DFT results

According to HSE06, NaBiSe2 (space group R-3m) has a theoretical band gap of 1.70 eV.
At the evGW0 level, SiH2 (space group Pnma) shows a theoretical band gap of 4.82 eV.
According to HSE06, Cs1 Cu1 Hf1 S3 (space group Cmcm) has a theoretical band gap of 1.67 eV. Experimentally, it has a band gap of 1.7 eV (powder, diffuse reflectance).
At the HSE06 level, Ba1 Cs3 Sb1 Te1 (space group P-6m2) shows a theoretical band gap of 1.65 eV.
At the r²SCAN level, B2 Ti3 (space group P4/mbm) shows a theoretical band gap of 0.00 eV.
According to r²SCAN, AcCuO2 (space group R-3m) has a theoretical band gap of 2.60 eV.
According to HSE06, F4 Hg1 Rb2 (space group I4/mmm) has a theoretical band gap of 3.57 eV.
According to r2SCAN+rVV10, S2 Sn1 (space group P-3c1) has a theoretical band gap of 1.76 eV. Experiment gives S2 Sn1 (hexagonal, P-3m1) a band gap of 2.3 eV.
According to HSE06, Bi2MnTe4 (space group R-3m) has a theoretical band gap of 1.14 eV. Experiment gives it a band gap of 0.17 eV (single crystal, 30 K, infrared interband onset).
According to r2SCAN+rVV10, Be2 Cl6 Mg1 (space group C2/c) has a theoretical band gap of 6.03 eV.
According to HSE06, La2O2Se (space group P-3m1) has a theoretical band gap of 3.38 eV.
According to an optimally tuned hybrid with spin-orbit coupling, F1 P3 Rb2 Th2 (space group R-3m) has a theoretical band gap of 1.63 eV.
According to HSE06, H2 Mg1 (space group Pbcn) has a theoretical band gap of 4.82 eV.
At the r²SCAN level, W3O6(BO3)2 (space group P2) shows a theoretical band gap of 2.70 eV.
At the HSE06 level, ordered BiI2.5Cl0.5 (space group P1) shows a theoretical band gap of 3.11 eV.
At the r2SCAN+rVV10 level, anatase-type SnO2 (space group I41/amd) shows a theoretical band gap of 2.36 eV. Measurements on SnO2 (rutile, P42/mnm) find a band gap of 3.7 eV.
According to r2SCAN+rVV10, Al3 H3 Li4 (space group R-3m) has a theoretical band gap of 0.00 eV.
At the r²SCAN level, Li3Tl2 (space group I4/mmm) shows a theoretical band gap of 0.00 eV.
At the GW (G₀W₀@r2SCAN) level, B5 C1 Rb1 (space group Pm) shows a theoretical band gap of 2.20 eV.
According to r2SCAN+rVV10, F1 Mg1 Rb1 S1 (space group I-4m2) has a theoretical band gap of 3.20 eV.
According to DD-RSH-CAM with spin-orbit coupling, ordered Hg0.5Cd0.5P2 (space group Pc) has a theoretical band gap of 1.99 eV.
At the HSE06 level, WOTeCl6 (space group C2) shows a theoretical band gap of 0.84 eV.
According to HSE06, Li2WO4-IV (space group C2/c) has a theoretical band gap of 5.30 eV. When Li2WO4 (R-3) is measured, the optical gap is 4.1 eV (direct allowed Tauc fit, UV-Vis Kubelka-Munk Tauc plot).
According to HSE06, Cl6 Cu1 Nb1 (space group R3) has a theoretical band gap of 1.83 eV.
According to r²SCAN, Ga3 La1 Rh1 (space group Cmcm) has a theoretical band gap of 0.00 eV.
At the HSE06 level, Er4 Hg1 Pb4 Se11 (space group C2/m) (remark: 4f levels left out) shows a theoretical band gap of 2.01 eV.
At the r²SCAN level, Cs2 F4 Mg1 (space group I4/mmm) shows a theoretical band gap of 7.31 eV.
According to HSE06, La4O5Se (space group P-3m1) has a theoretical band gap of 3.49 eV.
According to r²SCAN, NaTa(BO3)2 (space group R-3) has a theoretical band gap of 4.53 eV.
At the DD-r2SCANH with spin-orbit coupling level, As1 K1 O4 Zn1 (space group Cc) shows a theoretical band gap of 7.29 eV.
At the HSE06 level, B2S3 (space group R-3c) shows a theoretical band gap of 2.32 eV. Experimentally, B2S3 (phase not stated) has a band gap of 3.7 eV.
According to HSE06, Cs2 F1 O3 V1 (space group Cm) has a theoretical band gap of 5.28 eV.